Calculated properties

Within PBE0, GaBNAs in P-6m2, no. 187 (at 2 GPa) (remark: doubtful) is found to have a computed bandgap of 0.7 eV.

Within GGA-PBEsol, ordered FrAuSe0.75S0.25 in Imm2, no. 44 is found to have a computed bandgap of 1.5 eV.

Within GGA-PBEsol, ScInTe2 in C2/m, no. 12 is found to have a computed bandgap of 0.0 eV.

TaRh2Zn in Pmmm, no. 47 was studied in r²SCAN+SOC, where its computed bandgap equals 0.0 eV.

Within r²SCAN+D3(BJ)-ATM+SOC, K3Ag3BiP in R3m is found to have a computed bandgap of 1.1 eV.

Within HSE, Sc2GaP in Cmcm, no. 63 (+1% biaxial strain in the (001) plane, other dimensions held) is found to have a computed bandgap of 0.0 eV.

Within HSE, LiMgTlF4 in I4mm, no. 107 is found to have a computed bandgap of 4.8 eV.

Within r²SCAN+D4, Rb3K3Hg3Te2Se in Imm2, no. 44 is found to have a computed bandgap of 2.2 eV.

ordered AuNiAs0.5P0.5 in P4mm, no. 99 was studied in HSE, where its computed bandgap equals 0.0 eV.

W3Mo in Cmmm (on the lattice of W3Cr) was studied in HISS, where its computed bandgap equals 0.0 eV.

Experimentally, Nb2Pt (P42/mnm) at ambient pressure has a band gap of 0 eV (a metal, no gap). Within TASK, Nb2Pt in I4/mcm (at 6 GPa) is found to have a computed bandgap of 0.0 eV.

h-TiAl2 (-3% biaxial strain in the (100) plane) was studied in HSE, where its computed bandgap equals 0.0 eV.

Within HSE, strontium aluminum tantalate in C2/m, no. 12 is found to have a computed bandgap of 5.3 eV.

ordered HgS0.25Se0.5Te0.25 in P-4m2, no. 115 was studied in HSE, where its computed bandgap equals 0.0 eV.

Within DD-r²SCANH, ordered Cd0.8Hg0.2S0.2Se0.8 in R3m, no. 160 (-0.8% biaxial strain in the (0001) plane) is found to have a computed bandgap of 1.2 eV.

Within LAK, titanium monoxide in P-6m2, no. 187 is found to have a computed bandgap of 0.0 eV.

La2Rh4NiPdB2 in I4/mmm, no. 139 (+3% uniaxial strain along [001], other dimensions held) was studied in HSE, where its computed bandgap equals 0.0 eV.

Within HSE, BeZn4S5 in I-4m2 is found to have a computed bandgap of 3.8 eV.

Within DFT-LDA, CaMgS2 in P4/mmm, no. 123 (+1.2% biaxial strain in the (001) plane) is found to have a computed bandgap of 2.0 eV.

Within DFT-LDA, Co2ZrGe2 in I4/mmm (-0.8% biaxial strain in the (110) plane) is found to have a computed bandgap of 0.0 eV.

Within r²SCAN+rVV10+SOC, MoCo2 in Cmcm, no. 63 (at 20 GPa) is found to have a computed bandgap of 0.0 eV.

ordered Pt3Te1.5Se0.5 in R3, no. 146 was studied in GGA-PBEsol, where its computed bandgap equals 0.0 eV.

Within optB88-vdW, AgCd2TlSe4 in I-42m, no. 121 is found to have a computed bandgap of 0.0 eV.

CsRbCd2P2 in P4mm (+0.8% biaxial strain in the (001) plane) was studied in PBEsol0+SOC, where its computed bandgap equals 1.7 eV.

Experiment gives InP (P63mc) a band gap of 1.42 eV (nanostructure, 300 K, photoluminescence). WZ indium phosphide was studied in HSE, where its computed bandgap equals 1.4 eV.

ordered Sc0.25In0.25Al0.5N in P-4m2, no. 115 was studied in DD-r²SCANH, where its computed bandgap equals 3.5 eV.

Within HSEsol, NiAs-type niobium monosulfide is found to have a computed bandgap of 0.0 eV.

In experiments on unstrained Au0.5Pt0.5 (alloy), the band gap is 0 eV (metallic, no gap). PtAu in R-3m (on the lattice of PtPd) was studied in HSE, where its computed bandgap equals 0.0 eV.

Within HSE06+D3(BJ), HfSSe in P3m1, no. 156 (-2.4% biaxial strain in the (0001) plane, other dimensions held) is found to have a computed bandgap of 0.4 eV.

MgIn3Sc4Ni2 in Amm2, no. 38 was studied in r²SCAN, where its computed bandgap equals 0.0 eV.

When Cd0.5Zn0.5Se (alloy, F-43m) is measured, the band gap is 2.1 eV (experimental value quoted from Adachi's 2009 compilation). ordered Cd0.5Zn0.5Se in Pmn21, no. 31 was studied in optB88-vdW, where its computed bandgap equals 0.7 eV.

Within GW (G0W0@HSE06), AuAlSe2 in I-42d, no. 122 is found to have a computed bandgap of 1.4 eV.